DFT results

| Compound | Space group | System | experiment | Functional | Remark | Theoretical energy band gap [eV] |
|---|---|---|---|---|---|---|
| Pd2LuSi2 | I4/mmm | - | band gap = 0 eV (a metal, no gap) | DFT (r2SCAN) | - | 0.00 |
| TmS2 | P21/c | - | - | hybrid DFT (HSE06) | 4f levels left out | 1.03 |
| scheelite-type VYO4 | - | - | VYO4 (I41/amd): optical gap = 3.78 eV (at an unstated temperature, by optical absorption, on a single crystal) | hybrid DFT (HSE06) | - | 4.40 |
| Sc4Ba3O9 | R-3 | - | - | hybrid DFT (HSE06) | - | 5.09 |
| skutterudite RhAs3 | - | - | - | hybrid DFT (HSE06) | - | 0.07 |
| CsCl-type RhHf | - | - | RhHf (phase not stated): band gap = 0 eV (a metal, no gap) | r2SCAN+rVV10 | - | 0.00 |
| AsTe3 | C2 | non-spin-polarized | - | r2SCAN+rVV10 | - | 0.00 |
| BiYO2S | P3m1 | - | - | HSE06+D3 | - | 3.32 |
| Os2BaSiP | I4mm | - | - | DFT (PBE) | - | 0.00 |
| LiGaO2 | I41/amd | - | LiGaO2 (orthorhombic, Pna21): band gap = 5.6 eV | DD-r2SCANH with spin-orbit coupling | - | 6.74 |
| ScNi3Ru3P4 | Amm2 | - | - | DFT (PBEsol) | - | 0.00 |
| Ag3PSe4 | Pmn21 | - | - | hybrid DFT (HSE06) | - | 1.41 |
| tetragonal WBaO4 | - | - | - | GW (G₀W₀@r2SCAN) | - | 7.36 |
| cubic MgO2 | - | - | MgO2 (Pa-3): optical gap = 4.41 eV (nanostructure, UV-Vis absorption) | hybrid DFT (HSE06) | - | 6.35 |
| spinel Y2CdTe4 | Fd-3m | - | - | hybrid DFT (HSE06) | - | 0.70 |
| cubic Sc2O3 | - | - | optical gap = 5.65 eV (polycrystal, Tauc analysis of the UV absorption edge) | hybrid DFT (HSE06) | - | 5.69 |
| ordered CsI0.25Cl0.75 | Im-3m | - | - | DD-RSH-CAM with spin-orbit coupling | - | 7.10 |
| CdCl2 | P-3m1 | - | CdCl2 (phase not stated): band gap = 6.7 eV (35 K, approximate, onset of interband transition above exciton peak, reflectance) | hybrid DFT (HSE06) | - | 5.00 |
| HgSb2O6 | P-31m | - | - | optB86b-vdW | - | 0.47 |
| WLiCsO4 | I-4 | - | - | hybrid DFT (HSE06) | - | 6.26 |
| PbAc2Sb | R-3m | - | - | DFT (r2SCAN) | - | 0.00 |
| BaNa2CsH5 | C2 | - | - | hybrid DFT (HSE06) | - | 4.11 |
| Li3O2H | Ima2 | - | - | rev-vdW-DF2 | - | 3.87 |
| ordered Ba0.25Ca0.75Te | R-3m | - | - | hybrid DFT (HSE06) | - | 2.11 |
| AgBa4Li3P2 | R3m | - | - | DFT (r2SCAN) | - | 0.00 |
| Ge3Ir2Te3 | R-3 | - | - | DFT (r2SCAN) | - | 0.86 |
| InSr2N | Cmcm | - | - | DFT (r2SCAN) | - | 0.00 |
| Bi3O3SBr | Pmn21 | - | - | hybrid DFT (HSE06) | - | 1.72 |
| RhLi3F6 | R3 | - | - | DFT (r2SCAN) | - | 2.80 |
| SrAl2S4 | Cccm | - | - | r2SCAN+rVV10 | - | 4.23 |
| Na5IO6 | C2/m | - | - | hybrid DFT (HSE06) | - | 4.03 |
| r-BS | R-3m | - | optical gap = 3.1 eV (rhombohedral (r-BS), powder, absorption onset at 400 nm, p-type, UV-vis absorption) | DFT (r2SCAN) | - | 2.56 |